Calculated properties

formula, space group, case, theory, remark, result, observed
Sc2Te, I4/mmm, "(001) in-plane biaxial strain of +3%, no out-of-plane cell relaxation", PBEsol, -, DOS within ~0.2 eV of EF 1.056 states/eV per atom; strain energy per atom 19.90 meV/atom; average in-plane stress (σxx + σyy)/2 (tensile > 0) 4.444 GPa, -
InGaSTe, P-3m1, "-1.5% biaxial strain in the (0001) plane, other dimensions held", rVV10, -, lowest zone-center optical phonon frequency (negative if imaginary) 20.84 1/cm, -
CdMg4S4Se, I-4m2, -1.5% (110) biaxial strain, r²SCAN, without LO-TO splitting, highest optical phonon frequency at Γ 401 1/cm, -
MoNb2Al9, Fmmm, -, PBEsol, -, resistivity ρ at 300 K 92.3 uOhm cm, -
PbTaO3, Pm-3m, -, TPSS, -, calculated band-gap energy 0.00 eV, -
Pb2GeSi7, R3m, -, PBEsol+SOC, -, DOS within ~0.2 eV of EF 0.123 states/eV per atom, -
Sn4STe3, R-3m, -, N12, without LO-TO splitting, highest optical phonon frequency at Γ 178 1/cm, -
Hf2W3CN4, P3m1, -, r²SCAN, -, phonon-limited basal-plane resistivity at 300 K 38.70 uOhm cm; phonon-limited resistivity along the c axis at 300 K 336.9 uOhm cm; e-ph coupling constant 0.602; mean free path le of conduction electrons at 300 K 3.576 nm, -
Cd4SnTe5, Immm, in the unit cell of Pb4SnTe5, r²SCAN+SOC, -, DOS within ~0.2 eV of EF 0.202 states/eV per atom, -
BaWO3, Pm-3m, -, r²SCAN+SOC, -, DOS within ~0.2 eV of EF 0.336 states/eV per atom, -
Al3Ru2, P-3m1, -, PET-OMat-S (machine-learned potential), -, lowest zone-center optical phonon frequency (negative if imaginary) 150.3 1/cm, -
TiRuGa, P-62m, -, PET-OMat-S (machine-learned potential), -, bulk modulus B0 170 GPa, -
PdAg, Fd-3m, -, r²SCAN, -, cell volume per atom 15.9 Å^3/atom, -
Ga2IBr3, Cm, -, HSE06+D3(BJ), -, bulk modulus B0 12 GPa, -
10H-carborundum, P3m1, -1% uniaxial deformation along [0001], Tersoff (force field), -, cell volume per atom 10.3 Å^3/atom, unstrained SiC (P3m1): volume = 10.34 Å³/atom (diffraction)
Zr3S2Se4, R3, +2% uniaxial deformation along [0001], HSE06+D3, -, cell volume per atom 25.6 Å^3/atom, -